Computed values

Formula & Space group & Case & Functional & Remark & Result & measured \\
\hline
NbWS2Se2 & P-6m2 & - & PBE+D3(BJ) & - & density of states N(E) averaged over approximately EF ± 0.4 eV 0.420 states/eV per atom & - \\
BiSbTe2 & P3m1, trigonal & neutral Bi-site vacancy (site 1 of 3), 36-site supercell & PBE+D3 & doubtful & total magnetic moment per cell 0.005 Bohr magnetons; maximum site-projected spin moment 0.001 Bohr magnetons & - \\
intermetallic NiCuAl3 & P-3m1, trigonal & Au-for-Cu substitution, 1 of 6 replaced & DFT-PBEsol & - & density of states N(E) averaged over approximately EF ± 0.4 eV 0.207 states/eV per atom & - \\
D022 VNi3 & - & - & PET-OMat-S (machine-learned potential) & - & volume per atom 11.2 A^3/atom & volume 11.31 Å³/atom (diffraction) \\
Ga2Al2Sb3As & P3m1, trigonal & - & DFT-PBE & doubtful: it includes the strain energy of another functional's geometry & E_f -0.20 eV per atom & - \\
WSSe & Pm, monoclinic & - & r2SCAN+D3(BJ) & - & cell length a 5.595 Å; unit cell dimension b 3.233 Å; unit cell dimension c 12.78 Å & - \\
indium aluminum gallium selenide InAl2GaSe6 & Cm, monoclinic & 2D slab, layer count 2 & PBE+D3 & doubtful & ionisation energy 5.82 eV & - \\
iron cobalt boride FeCoB & Fmmm, orthorhombic & - & DFT (r2SCAN) & - & density of states N(E) averaged over approximately EF ± 0.4 eV 0.568 states/eV per atom; spin polarisation of the electronic states near the Fermi level -48.28 %; maximum site-projected spin moment 2.319 Bohr magnetons & - \\
intermetallic NiFe & Pmma, orthorhombic & (001) slab, 12.9-Å-thick slab & DFT (r2SCAN) & - & average nearest-neighbor distance ⟨dNN⟩ 2.445 Å; slab thickness between the outermost nuclei 11.18 Å; separation of the closest pair of atoms 2.410 Å & - \\
Cd2SSe & P3m1 & (11-20) surface, 4.3 Å film & HSE06@PBE & - & E_vac − E_CBM 3.60 eV & - \\
intermetallic Hf2Ta3 & C2/m, monoclinic & (100) slab, 20.7-Å-thick slab & DFT-PBEsol & - & theoretical Eg 0.00 eV & - \\
Si5C3 & Pm, monoclinic & neutral C-site vacancy (site 2 of 3), 32-site supercell & GFN1-xTB (tight binding) & - & density of states N(E) averaged over approximately EF ± 0.4 eV 0.099 states/eV per atom & - \\